AM05 run on lithium rhodium indium oxide Li2RhInO4 (space group P-3m1, trigonal) (remark: doubtful) finished: hole eff. mass (directional harmonic avg.) = 7.168 m_0
GW (G₀W₀@PBEsol) run on wurtzite GaP (space group P63mc), +0.75% biaxial strain in the (0001) plane finished: theoretical band gap = 1.85 eV [measured: GaP (wurtzite, P63mc): band gap 2.13 eV (nanostructure, 4 K)]
DFT-PBEsol run on MnFe2Ni3 intermetallic (space group P2/m, monoclinic), (001) plane strained biaxially by -1.5% finished: near-Fermi-level density of states (DOS, window half-width ≈ 0.2 eV) = 1.024 states/eV per atom, degree of spin polarisation around EF = 25.81 %, largest single-site spin moment (m_max) = 2.389 μ_B, average in-plane stress (σxx + σyy)/2 (tensile > 0) = -6.725 GPa
DFT-PBEsol run on Ag2Bi2S3Te3 (space group Cm) finished: ΔHf = -0.01 eV per atom
SevenNet-l3i5 (machine-learned potential) run on lanthanum titanium iron oxide La2TiFeO6 (space group R-3, rhombohedral), (0001) plane strained biaxially by +2% finished: energy difference ΔE with respect to the unstrained lattice = 7.845 meV atom⁻¹, average in-plane stress (σxx + σyy)/2 (tensile > 0) = 4.952 GPa
DFT (LDA) run on lead zinc telluride PbZnTe2 (space group I4/mcm, tetragonal) (remark: doubtful: it includes the strain energy of another functional's geometry) finished: ΔHf = -0.25 eV per atom
MACE-MPA-0 (machine-learned potential) run on Co2PtCu4 (space group R3m) (remark: without LO-TO splitting) finished: highest optical phonon frequency at Γ = 235 1/cm
MACE-MPA-0+D3(BJ) (machine-learned potential) run on hafnium zirconium oxide Hf3ZrO8 (space group Pmm2, orthorhombic) (remark: without LO-TO splitting) finished: highest optical phonon frequency at Γ = 703 1/cm
Stillinger-Weber (force field) run on wurtzite ZnTe (space group P63mc) finished: cell volume per atom = 28.4 A^3/atom [measured: volume 27.59 Å³/atom (diffraction)]
PET-OMat-S (machine-learned potential) run on gallium aluminum nitride GaAl3N4 (space group P-43m, cubic), (001) plane strained biaxially by +0.8% finished: energy difference ΔE with respect to the unstrained lattice = 1.253 meV atom⁻¹, average in-plane stress (σxx + σyy)/2 (tensile > 0) = 2.243 GPa
MACE-MPA-0 (machine-learned potential) run on aluminum orthoniobate (AlNbO4) (space group Pnc2, orthorhombic), -2.25% (100) biaxial strain, out-of-plane dimension fixed finished: energy difference ΔE with respect to the unstrained lattice = 14.26 meV atom⁻¹, average in-plane stress (σxx + σyy)/2 (tensile > 0) = -10.18 GPa
DFT-PBEsol run on magnesium lead zinc telluride MgPb2Zn5Te8 (space group P3m1, trigonal) finished: hole eff. mass (directional harmonic avg.) = 0.511 m_0
DFT-HSE06 run on SiGe (space group R3m, rhombohedral), (11-20) plane strained biaxially by -3% (remark: doubtful: the k-points may have missed a band edge, or a crossing of bands) finished: theoretical band gap = 0.41 eV [measured: Si0.5Ge0.5 (alloy, amorphous): optical gap 1.43 eV (film, hydrogenated a-Si,Ge:H, about 50 at.% Ge, magnetron sputtered, Tauc plot)]
PBE+D3(BJ) run on Cu2InAlS4 (space group I-4), +1% biaxial strain in the (001) plane finished: energy difference ΔE with respect to the unstrained lattice = 0.754 meV atom⁻¹, average in-plane stress (σxx + σyy)/2 (tensile > 0) = 0.714 GPa
DFT-PBE run on hafnium molybdenum nitride HfMoN2 (space group P-6m2, hexagonal), at p = 12 GPa finished: near-Fermi-level density of states (DOS, window half-width ≈ 0.2 eV) = 0.267 states/eV per atom, average band velocity magnitude at EF = 2.461 10⁵ m/s
DFT-r2SCAN run on aluminum scandium indium nitride AlSc2InN4 (space group P4/mmm, tetragonal) finished: theoretical band gap = 0.93 eV
HSE06@PBE run on KBiHf2O6 (space group Fm-3m) finished: theoretical Eg^dir = 2.297 eV
DFT-PBE run on indium gallium telluride In3GaTe4 (space group I422, tetragonal), (001) plane strained biaxially by +3% (remark: doubtful: the gap is so narrow that the bands may be inverted) finished: hole eff. mass (directional harmonic avg.) = 0.403 m_0
DFT-PBEsol run on hexagonal FeGe (space group P6/mmm) finished: near-Fermi-level density of states (DOS, window half-width ≈ 0.2 eV) = 0.768 states/eV per atom, degree of spin polarisation around EF = -56.51 %, largest single-site spin moment (m_max) = 1.347 μ_B [measured: ordered moment 1.5 μB (B35-type hexagonal kagome (CoSn type), single crystal, for Fe, neutron scattering)]
DFT-HSE06 run on Ga3As2Bi (space group I-4m2, tetragonal) finished: theoretical band gap = 0.00 eV
PBE+D3(BJ) run on SnSiO4 (space group C2221), +2% biaxial strain in the (001) plane finished: theoretical Eg^dir = 3.068 eV
DFT-PBE run on MgLa2O4 (space group I4/mmm) finished: ΔHf = -3.18 eV per atom
DFT-PBE run on B2 nickel monoaluminide, ε_[001] = -1.6%, uniaxial finished: near-Fermi-level density of states (DOS, window half-width ≈ 0.2 eV) = 0.421 states/eV per atom, average band velocity magnitude at EF = 7.319 10⁵ m/s, energy difference ΔE with respect to the unstrained lattice = 0.715 meV atom⁻¹, uniaxial stress σ (positive in tension) = -1.377 GPa
DFT-PBEsol run on scandium indium aluminum nitride Sc3InAl3N7 (space group I4mm, tetragonal) finished: bulk modulus = 212 GPa